First-principles data

GaMnSn (1 0 0) [#129], slab thickness = 4.0 Å | DFT-LDA | workfunction: 4.55 eV
Au3CuSn4 (1 0 0) [#12], slab thickness = 16.1 Å | SevenNet-0 (machine-learned potential) | surface formation energy: 0.49 J/m2
CaLi2O4Si (1 0 0) [#121], slab thickness = 12.6 Å | SCAN (remark: doubtful: the cell may not be fully relaxed) | E_vac − E_VBM: 7.16 eV
CoNiSi4 [#166], substitutional copper impurity at the nickel site, site fraction 1/4 | GGA-PBE | a: 3.820 Å | length of lattice vector c: 18.76 Å | average distance from the dopant site to its 8 nearest neighbors: 2.406 Å | relative variation of the volume per atom: 1.370 %
ordered Ga0.2Al0.8P (11-20) [#160], slab thickness = 7.8 Å | PBE+D3(BJ) | electron affinity (EA): 4.36 eV
Mg6SbAs3 [Cm], neutral Mg vacancy (site 6 of 6), 30-atom cell | HSE | calculated largest Eg near the Fermi energy: 1.276 eV | calculated HOMO-LUMO energy gap ΔEHL: 0.000 eV | max. atomic spin moment ms: 0.000 μ_B
Ge2HfSi2Ti [#5] | PET-OMat-S (machine-learned potential) | incompressibility: 121 GPa
MnP-type PdSi (0 1 0), slab thickness = 13.8 Å | r²SCAN | calculated band gap: 0.00 eV; vs measured: bulk PdSi (B31, Pnma): band gap 0 eV (a metal, no gap)
Al4GaInP6 [#21] | r²SCAN (remark: doubtful: it includes the strain energy of another functional's geometry) | E_mix (ref. GaAl2P3 and InAl2P3, both I-4m2): 1.473 meV atom⁻¹
Ag3NbS4 [#215] | GGA-PBE | formation energy per atom: -0.54 eV/atom
AgIn2, thin film exposing the (101) face, approximately 9 Å thick, with Mg on the outermost In sites | GGA-PBE | average nearest-neighbor distance ⟨dNN⟩: 2.836 Å | thickness excluding van der Waals radii: 6.625 Å | dNN between a substituted site and the rest of the film: 2.742 Å
In2GaAlP4 [P3m1], (11-20) surface, 10.1 Å film | HSE06@PBE | electron affinity (EA): 3.63 eV
Ga2Al2SnO8 [C2/m], neutral O vacancy (site 3 of 4), 39-atom cell, from the pure elements | r2SCAN+D3(BJ)-ATM | ΔEf: 6.39 eV
ordered Si0.5Ge0.375Sn0.125 [#156], substitutional aluminum impurity at the silicon site (next to 4 Si), 6.25% Al substitution | rev-vdW-DF2 | density of states N(E) averaged over approximately EF ± 0.4 eV: 0.096 states/eV per atom
C2K2Pt (11-20) [#164], slab thickness = 10.4 Å | GGA-PBE | calculated Eg^dir: 0.659 eV
Fe3Ge, thin film exposing the (111) face, approximately 8 Å thick, with Ni on the outermost Fe sites | GGA-PBE | workfunction: 4.72 eV
ZrSiC2 [Pmc21] | PET-OMat-S (machine-learned potential) | atomic volume: 13.0 Å3/atom
Fe3Th [#166] | PET-OMat-S (machine-learned potential) | formation energy per atom: -0.03 eV/atom
Ni3Sn [#59] | GGA-PBE | a: 4.276 Å | b: 5.344 Å | length of lattice vector c: 4.552 Å | mass per unit volume: 9.410 g/cm³ | average nearest-neighbor distance ⟨dNN⟩: 2.563 Å | shortest interatomic distance d_min: 2.542 Å
AgCoGaO3 [Pmn21] | GGA-PBE | formation energy per atom: -0.85 eV/atom
Ge3SSeTe [P3m1], In substituting for Ge (next to 3 S), 1 in 12 | GGA-PBEsol | a: 3.959 Å | length of lattice vector c: 10.07 Å | average distance from the dopant site to its 3 nearest neighbors: 2.760 Å | relative variation of the volume per atom: 1.068 %
tetragonal O3W (1 0 0) [#130], slab thickness = 5.2 Å | r2SCAN+rVV10 | E_vac − E_VBM: 8.69 eV
CrS2 [I-42d] | GGA-PBE | density of states N(E) averaged over approximately EF ± 0.2 eV: 0.427 states/eV per atom | near-EF spin polarization: 97.82 % | max. atomic spin moment ms: 2.026 μ_B
Sb2Ti [#140] | DFT-LDA (remark: doubtful: it includes the strain energy of another functional's geometry) | formation energy per atom: -0.45 eV/atom
CoTe2 (1 1 0) [#205], slab thickness = 4.4 Å | GGA-PBE | calculated band gap: 0.00 eV; vs measured: bulk CoTe2 (Pnnm): band gap 0 eV (a metal, no gap)
Al2CS [#160] | PBE0@PBE | calculated Eg^dir: 3.443 eV
GeMgN2 [#166], substitutional carbon impurity at the nitrogen site, site fraction 1/14 | DFT-LDA | total magnetic moment per cell: 1 μ_B | max. atomic spin moment ms: 0.414 μ_B
ordered Ge0.5Si0.5O2 (1 0 0) [#113], slab thickness = 4.3 Å | GGA-PBE | electron affinity (EA): 5.26 eV
Si2CGe [P3m1], N substituting for C (site 1 of 2), 1 in 8 | PET-OMAD-S (machine-learned potential) | ΔE_sub: -0.13 eV
MoNbS4 [#8], two-dimensional structure, 2-layer stack | optB88-vdW | density of states N(E) averaged over approximately EF ± 0.2 eV: 0.476 states/eV per atom
SnO, sheet | GGA-PBEsol (remark: doubtful: the cells may differ in a second way, such as a distortion that only some of them made, so their differences needn't come from the stated change) | a: 3.538 Å | b: 4.001 Å | average nearest-neighbor distance ⟨dNN⟩: 2.193 Å | thickness excluding van der Waals radii: 2.339 Å | mean separation ⟨d⟩ between oxygen and its 3 closest neighbors: 2.214 Å
Mg5Pb [#155], neutral lead vacancy, 24-atom cell, Mg-rich growth conditions | TPSS (remark: doubtful: it includes the strain energy of another functional's geometry) | ΔEf: 0.85 eV